Simulation summary

PET-OMAD-S (machine-learned potential) predicts that the zirconium iridium silicide ZrIrSi3 [I4mm] has a bulk modulus of 159 GPa. Experiment gives GaN (P63mc) a bulk modulus of 210 GPa (wurtzite, 300 K, adiabatic, from the measured elastic constants). DFT-PBEsol gives the gallium nitride GaN a bulk modulus of 190 GPa. DFT-PBEsol predicts that In2AlPAs2 [I-4m2] has a bulk modulus of 65 GPa. DFT-r2SCAN gives the Ni-Ag-Cu compound NiAgCu2 [P4/mmm] a bulk modulus of 156 GPa. DFT-PBEsol predicts that purple plague (AuAl2) [Fm-3m] has a bulk modulus of 115 GPa. MACE-MPA-0 (machine-learned potential) predicts that HfZrMo2N4 [P4/mmm] has a bulk modulus of 279 GPa. DFT-PBEsol predicts that MgGeO2 [R-3m] has a bulk modulus of 138 GPa. In the lab, unstrained SnO2 (cassiterite (rutile structure), P42/mnm) shows a bulk modulus of 212.3 GPa (298 K, adiabatic). DFT-PBEsol gives rutile SnO2 [P4_2/mnm] ((001) biaxial strain, ε = -2.4%) a bulk modulus of 220 GPa. DFT-r2SCAN gives GaBP2 [P3m1] a bulk modulus of 111 GPa. SevenNet-l3i5+D3(BJ) (machine-learned potential) gives LiAsO3 [R-3c] a bulk modulus of 44 GPa. Measurements on PbTe (rock salt, Fm-3m) at ambient pressure find a bulk modulus of 45.6 GPa (0 K, ultrasonic wave velocity in single crystal). DFT-PBEsol gives rock-salt PbTe (pressurized to 2 GPa) a bulk modulus of 54 GPa. PET-MAD-S 1.6 (machine-learned potential) gives ordered Sc0.5In0.5N [R-3m] a bulk modulus of 194 GPa. DFT-PBEsol gives AgAlS2 [P3m1] (+0.75% uniaxial strain along [0001]) a bulk modulus of 86 GPa. PET-OMat-S (machine-learned potential) gives the tantalum vanadium molybdenum carbide TaVMoC2 [R3m] a bulk modulus of 256 GPa. DFT-PBEsol predicts that the scandium aluminum nitride Sc2AlN3 [I4/mmm] has a bulk modulus of 218 GPa. DFT-PBEsol gives B2AlPSb2 [I-4m2] a bulk modulus of 89 GPa. DFT-PBEsol gives ordered Ta0.5Nb0.5B [P4/mmm] a bulk modulus of 259 GPa. PET-MAD-S 1.6 (machine-learned potential) gives B3N2P [I-4m2] a bulk modulus of 252 GPa. DFT-PBE gives B2 ZrRu [Pm-3m] a bulk modulus of 183 GPa. Experiment gives NaF (cubic, Fm-3m) at ambient pressure a bulk modulus of 49 GPa (polycrystal, 293 K). DFT-PBEsol predicts that rock-salt NaF [Fm-3m] (pressurized to 1.5 GPa) has a bulk modulus of 57 GPa. Experimentally, ZrN (Fm-3m) has a bulk modulus of 216 GPa (single crystal, from measured single-crystal elastic constants). DFT-PBE gives cubic ZrN a bulk modulus of 250 GPa. DFT-PBEsol gives the yttrium ruthenium silicide YRu2Si2 [I4/mmm] a bulk modulus of 164 GPa. Experiment gives YSe (Fm-3m) a bulk modulus of 82 GPa (powder, high-pressure energy-dispersive XRD). PET-OMAD-S (machine-learned potential) gives NaCl-type YSe a bulk modulus of 77 GPa. DFT-PBEsol gives the Nb-Ag-Cu-Al compound NbAgCuAl [P4mm] a bulk modulus of 150 GPa. DFT-PBEsol predicts that the lutetium nickel germanide LuNi2Ge2 [I4/mmm] has a bulk modulus of 135 GPa. PET-OMAD-S (machine-learned potential) gives the Co-Ru-Al compound Co3RuAl4 [Im-3m] a bulk modulus of 186 GPa. DFT-PBEsol gives antifluorite Li2Te [Fm-3m] a bulk modulus of 27 GPa. Experimentally, Rh (Fm-3m) has a bulk modulus of 251 GPa (powder, 295 K, X-ray diffraction in a diamond anvil cell). DFT-PBE predicts that Rh [Fm-3m] has a bulk modulus of 258 GPa. DFT-PBEsol predicts that the Ag-Ni-Al compound AgNiAl3 [P3m1] has a bulk modulus of 121 GPa. PET-OMAD-S (machine-learned potential) predicts that ordered Cd0.5Zn0.5Se [P-4m2] has a bulk modulus of 56 GPa. In the lab, Be (P63/mmc) at ambient pressure shows a bulk modulus of 115 GPa (polycrystal, grade I-701-H). DFT-PBE gives Be [P6_3/mmc] (pressurized to 6 GPa) a bulk modulus of 145 GPa. PET-OMat-S (machine-learned potential) gives In2BP3 [I-4m2] a bulk modulus of 79 GPa.